Compound & Symmetry & Functional & Remark & Result & experiment \\
\hline
Mg$_3$AsN & P4/mbm & HSE06 hybrid DFT & - & clamped-ion dielectric permittivity ε(∞) 8.55; real part of the refractive index 2.92; double refraction 0.003; below-bandgap Fresnel reflectance 0.240; electronic polarisability 12.7 Å³ per formula unit & - \\
NO3Br & P212121 & HSE06 hybrid DFT & - & clamped-ion dielectric permittivity ε(∞) 3.27; real part of the refractive index 1.81; double refraction 0.753; below-bandgap Fresnel reflectance 0.083; electronic polarisability 7.84 Å³ per formula unit & - \\
Tl$_2$SnAs$_2$S$_6$ & P$\bar{3}$ & r2SCAN and r2SCAN+rVV10 & - & clamped-ion dielectric permittivity ε(∞) 7.73; ionic contribution to the dielectric constant 9.27; real part of the refractive index 2.78; double refraction 0.268; below-bandgap Fresnel reflectance 0.222; electronic polarisability 45.7 Å³ per formula unit & - \\
molybdenum trioxide & Pnma & HSE06 hybrid DFT & - & clamped-ion dielectric permittivity ε(∞) 4.84; real part of the refractive index 2.20; double refraction 0.429; below-bandgap Fresnel reflectance 0.141; electronic polarisability 7.40 Å³ per formula unit & electronic permittivity = 5 (300 K, average over directions), refractive index = 2.3 \\
magnesium metasilicate ilmenite & - & HSE06 hybrid DFT & - & clamped-ion dielectric permittivity ε(∞) 2.97; real part of the refractive index 1.72; double refraction 0.028; below-bandgap Fresnel reflectance 0.071; electronic polarisability 4.15 Å³ per formula unit & MgSiO3 (enstatite (orthorhombic), Pbca): size of the birefringence = 0.009; MgSiO3 (Pbca): electronic permittivity = 2.76 (along a, 60 K, polarised infrared reflectance); MgSiO3 (clinoenstatite): refractive index = 1.654 (at 589 nm, single value for biaxial crystal) \\
I-copper tungsten selenide & - & r2SCAN and r2SCAN+rVV10 & - & clamped-ion dielectric permittivity ε(∞) 7.29; ionic contribution to the dielectric constant 0.33; real part of the refractive index 2.70; double refraction 0.373; below-bandgap Fresnel reflectance 0.211; electronic polarisability 26.6 Å³ per formula unit & - \\
Ba$_3$PN & P6$_3$/mmc & r2SCAN and r2SCAN+rVV10 & has imaginary modes & clamped-ion dielectric permittivity ε(∞) 8.70; real part of the refractive index 2.95; double refraction 0.122; below-bandgap Fresnel reflectance 0.244; electronic polarisability 24.8 Å³ per formula unit; highest polar longitudinal optical phonon frequency 422 cm-1 & - \\
BiTiBO$_5$ & C2/c & HSE06 hybrid DFT & - & clamped-ion dielectric permittivity ε(∞) 5.52; real part of the refractive index 2.35; double refraction 0.082; below-bandgap Fresnel reflectance 0.162; electronic polarisability 12.4 Å³ per formula unit & - \\
Ni$_3$Se$_4$O$_{10}$Cl$_2$ & C2/m & r2SCAN+U and HSE06 & - & clamped-ion dielectric permittivity ε(∞) 3.57; ionic contribution to the dielectric constant 3.77; real part of the refractive index 1.89; double refraction 0.192; below-bandgap Fresnel reflectance 0.095; electronic polarisability 30.6 Å³ per formula unit & - \\
Bi$_3$NF$_6$ & Pbcm & r2SCAN meta-GGA & - & clamped-ion dielectric permittivity ε(∞) 3.89; ionic contribution to the dielectric constant 22.2; real part of the refractive index 1.97; double refraction 0.141; below-bandgap Fresnel reflectance 0.107; electronic polarisability 18.0 Å³ per formula unit & - \\
gold chromium fluoride (AuCrF$_6$) & R$\bar{3}$ & HSE06 hybrid DFT & - & clamped-ion dielectric permittivity ε(∞) 4.18; real part of the refractive index 2.04; double refraction 0.105; below-bandgap Fresnel reflectance 0.118; electronic polarisability 12.3 Å³ per formula unit & - \\
manganese uranate & Imma & r2SCAN+U and HSE06 & - & clamped-ion dielectric permittivity ε(∞) 5.05; ionic contribution to the dielectric constant 10.9; real part of the refractive index 2.25; double refraction 0.278; below-bandgap Fresnel reflectance 0.147; electronic polarisability 10.7 Å³ per formula unit & - \\
CdGa$_4$Sb$_4$Se & R3m & r2SCAN and r2SCAN+rVV10 & - & clamped-ion dielectric permittivity ε(∞) 13.2; ionic contribution to the dielectric constant 1.88; real part of the refractive index 3.63; double refraction 0.148; below-bandgap Fresnel reflectance 0.323; electronic polarisability 54.5 Å³ per formula unit & - \\
NaBaBO$_3$ & C2/m & r2SCAN meta-GGA & - & clamped-ion dielectric permittivity ε(∞) 2.96; ionic contribution to the dielectric constant 6.91; real part of the refractive index 1.72; double refraction 0.049; below-bandgap Fresnel reflectance 0.070; electronic polarisability 7.63 Å³ per formula unit & - \\
SrAl4O7 & C2/c & HSE06 hybrid DFT & - & clamped-ion dielectric permittivity ε(∞) 2.59; real part of the refractive index 1.61; double refraction 0.033; below-bandgap Fresnel reflectance 0.054; electronic polarisability 13.0 Å³ per formula unit & refractive index = 1.614 (at 589 nm, least principal value) \\
LaSiBO$_5$ stillwellite & P3$_1$21 & HSE06 hybrid DFT & - & clamped-ion dielectric permittivity ε(∞) 3.15; real part of the refractive index 1.77; double refraction 0.014; below-bandgap Fresnel reflectance 0.078; electronic polarisability 9.15 Å³ per formula unit & - \\
lithium tantalum oxide (Li$_3$Ta$_7$O$_{19}$) & P6$_3$/m & HSE06 hybrid DFT & - & clamped-ion dielectric permittivity ε(∞) 4.58; real part of the refractive index 2.14; double refraction 0.033; below-bandgap Fresnel reflectance 0.132; electronic polarisability 43.7 Å³ per formula unit & - \\
moganite (silica) & - & HSE06 hybrid DFT & - & clamped-ion dielectric permittivity ε(∞) 2.33; real part of the refractive index 1.53; double refraction 0.012; below-bandgap Fresnel reflectance 0.044; electronic polarisability 2.79 Å³ per formula unit & SiO2 (amorphous): electronic permittivity = 2.25; SiO2 (amorphous, vitreous silica): refractive index = 1.45; SiO2 (phase not stated): size of the birefringence = 0.009 \\
cesium lithium vanadium sulfide (Cs$_2$LiVS$_4$) & Fddd & r2SCAN and r2SCAN+rVV10 & - & clamped-ion dielectric permittivity ε(∞) 3.65; ionic contribution to the dielectric constant 2.65; real part of the refractive index 1.91; double refraction 0.104; below-bandgap Fresnel reflectance 0.098; electronic polarisability 26.9 Å³ per formula unit & - \\
Rb$_3$Sc(OH)$_6$ & R$\bar{3}$c & r2SCAN meta-GGA & has imaginary modes & clamped-ion dielectric permittivity ε(∞) 2.50; real part of the refractive index 1.58; double refraction 0.022; below-bandgap Fresnel reflectance 0.051; electronic polarisability 17.0 Å³ per formula unit; highest polar longitudinal optical phonon frequency 3808 cm-1 & - \\
AgW(PO4)2 & C2/m & r2SCAN+U and HSE06 & - & clamped-ion dielectric permittivity ε(∞) 3.21; ionic contribution to the dielectric constant 5.57; real part of the refractive index 1.79; double refraction 0.121; below-bandgap Fresnel reflectance 0.080; electronic polarisability 17.4 Å³ per formula unit & - \\
yttrium silver sulfide (YAgS$_2$) & P$\bar{4}$2$_1$m & r2SCAN meta-GGA & - & clamped-ion dielectric permittivity ε(∞) 6.90; ionic contribution to the dielectric constant 9.79; real part of the refractive index 2.63; double refraction 0.132; below-bandgap Fresnel reflectance 0.201; electronic polarisability 13.9 Å³ per formula unit & - \\
zinc molybdenum oxide (Zn$_2$Mo$_3$O$_8$) & P6$_3$mc & HSE06 hybrid DFT & - & clamped-ion dielectric permittivity ε(∞) 5.68; real part of the refractive index 2.38; double refraction 0.513; below-bandgap Fresnel reflectance 0.167; electronic polarisability 20.8 Å³ per formula unit & - \\
Cu$_2$MnSnSeS$_3$ & Cm & HSE06 hybrid DFT & - & clamped-ion dielectric permittivity ε(∞) 7.17; real part of the refractive index 2.68; double refraction 0.119; below-bandgap Fresnel reflectance 0.208; electronic polarisability 27.1 Å³ per formula unit & - \\